Within HSE06, TiScO₃ (space group Cc, monoclinic) is found to have a theoretical least direct gap of 2.26 eV, a density of 4.20 g/cm³ and an energy above competing phases of 33 meV/atom.

Lu₂O₄ (space group Fmmm, orthorhombic) was studied in HSE06, where its theoretical least direct gap equals 4.96 eV.

When In0.25Ga0.75N (alloy, wurtzite, P63mc) is measured, the band gap is 2.71 eV (film, spectroscopic ellipsometry). When Ga3InN4 (alloy, P63mc) is measured, the band gap is 2.55 eV (film, 105 nm, 295 K, optical transmission). famatinite-type Ga₃InN₄ was studied in HSE06, where its theoretical least direct gap equals 2.15 eV and its theoretical band gap with spin-orbit coupling equals 2.14 eV.

arsenopyrite-type iridium pernitride was studied in HSE06, where its theoretical least direct gap equals 1.75 eV.

aluminum titanate (Al₂TiO₅) (space group Pnnm, orthorhombic) was studied in HSE06, where its theoretical least direct gap equals 4.08 eV.

Within HSE06, AgBaSb (space group P6₃/mmc, hexagonal) is found to have a theoretical least direct gap of 1.03 eV.

BeRe2O8 (space group C2/m) was studied in vdW-DF3-opt2, where its theoretical least direct gap equals 3.69 eV.

Within HSE06, SnMg₂GeSb₄ (space group I4̄, tetragonal) is found to have a theoretical least direct gap of 0.94 eV.

SrWON2 (space group Amm2) was studied in HSE06, where its theoretical least direct gap equals 3.03 eV.

Within r2SCAN+U, NpLa₂O₄S (space group Amm2, orthorhombic) is found to have a theoretical least direct gap of 1.84 eV.

Within HSE06, NaBa2CaHf3TaO12 (space group P1) is found to have a theoretical least direct gap of 4.62 eV.

NaMoO3 (space group P-1) was studied in HSE06, where its theoretical least direct gap equals 1.87 eV.